Computed values

CoPt (Pm-3m, cubic)
functional: LAK
net magnetization: 1.3 μ_B/atom
measured: CoPt (tetragonal, P4/mmm): saturation moment per atom = 1.18 μB (low temperature)

Se2Zr (P2_1/c, monoclinic)
functional: rVV10
calculated minimum direct energy gap: 0.746 eV
measured: Se2Zr (P-3m1): smallest direct gap = 1.61 eV

delafossite AgLuO2 (R-3m, rhombohedral), +0.5% strain applied along the [11-20] axis
functional: PET-OMat-S (machine-learned potential)
remark: without LO-TO splitting
ω_max(Γ): 598 cm⁻¹

ordered In0.4Ga0.6As (R3m, rhombohedral), (0001) plane strained biaxially by +3%
functional: PET-MAD-S 1.6 (machine-learned potential)
strain energy: 16.58 meV per atom
mean in-plane stress σ∥ (positive = tensile): 3.451 GPa

greenockite (CdS), +1% strain applied along the [11-20] axis
functional: PBE0@PBE
calculated minimum direct energy gap: 2.826 eV
measured: unstrained CdS (wurtzite, P63mc): band gap = 2.53 eV (300 K)

Al2BGaN4 (Ama2, orthorhombic)
functional: AM05
remark: doubtful: it includes the strain energy of another functional's geometry
formation energy from the elements: -1.1 eV per atom

Pb3ZrSn2O9 (Pmm2)
functional: r2SCAN meta-GGA
hole effective mass mh* harmonically averaged over directions: 0.779 m0

AsN4Sc2Ta (P-6m2, hexagonal)
functional: PET-MAD-S 1.6 (machine-learned potential)
formation energy from the elements: -1.2 eV per atom

MgAgSb (F-43m), +1.2% biaxial strain in the (001) plane
functional: DFT (PBEsol)
D(E) averaged from about 0.2 eV below to about 0.2 eV above EF: 0.165 states/eV per atom
⟨vF⟩: 7.103 10⁵ m/s
strain energy: 1.355 meV per atom
mean in-plane stress σ∥ (positive = tensile): 0.738 GPa

GeSi5N8 (I-4), at 8 GPa
functional: GFN1-xTB (tight binding)
atomic volume: 10 Å³ per atom

Al3Cu (P4/mmm, tetragonal)
functional: PET-OMAD-S (machine-learned potential)
bulk elastic modulus: 91 GPa

Al5As5B2P2 (R3m, rhombohedral)
functional: PET-MAD-S 1.6 (machine-learned potential)
bulk elastic modulus: 83 GPa

ordered InP0.5As0.5 (P-4m2, tetragonal)
functional: PET-OMAD-S (machine-learned potential)
atomic volume: 27 Å³ per atom

ordered Ti0.5Hf0.5Si0.5Ge0.5 (Pmmm, orthorhombic)
functional: PET-OMAD-S (machine-learned potential)
min. optical phonon freq. at Γ (imag. as negative): -49.86 cm⁻¹

GeN2Zn (R3m, rhombohedral)
functional: DFT (PBE)
remark: without LO-TO splitting
ω_max(Γ): 743 cm⁻¹
measured: GeN2Zn (Pna21): highest zone-centre phonon = 785.9 cm⁻¹ (single crystal, polarized micro-Raman)

AgCeCuGe2 (I-4m2, tetragonal), (001) plane strained biaxially by -0.5%
functional: DFT (PBEsol)
net magnetization: 0.2 μ_B/atom

orthorhombic AsCu3S4, +1% equibiaxial strain in (001), other strain components zero
functional: DFT (PBE)
strain energy: 1.745 meV per atom
mean in-plane stress σ∥ (positive = tensile): 1.614 GPa

Hf2SnSe4Te2 (P3m1)
functional: DFT-LDA
D(E) averaged from about 0.2 eV below to about 0.2 eV above EF: 0.137 states/eV per atom

Ga2TeSe (R3m)
functional: DFT-LDA
remark: without LO-TO splitting
ω_max(Γ): 295 cm⁻¹

Li2TaNbO6 (R3), +1.2% uniaxial strain along [0001]
functional: DFT (PBE)
calculated energy band gap: 3.5 eV

ordered PbZr0.5Hf0.5O3 (P4/mmm, tetragonal)
functional: DFT (PBE)
calculated energy band gap: 2.2 eV

AgCo (Pm-3m, cubic)
functional: MACE-MPA-0 (machine-learned potential)
remark: without LO-TO splitting
ω_max(Γ): 178 cm⁻¹

CuZn (P4mm, tetragonal)
functional: DFT (PBEsol)
density: 8.689 g/cc
mean nearest-neighbor separation: 2.502 angstrom
a-axis length: 2.980 angstrom
lattice parameter c: 8.322 angstrom
mean first-shell distance ⟨R⟩ for the Zn site: 2.661 angstrom
measured: CuZn (zhanghengite, Pm-3m): density = 8.32 g/cm³ (calculated from X-ray cell)

N5Ta3 (Imm2, orthorhombic), (001) plane strained biaxially by +1.5%
functional: r2SCAN meta-GGA
atomic volume: 12 Å³ per atom
measured: unstrained N5Ta3 (Cmcm): volume = 12.82 Å³/atom (diffraction)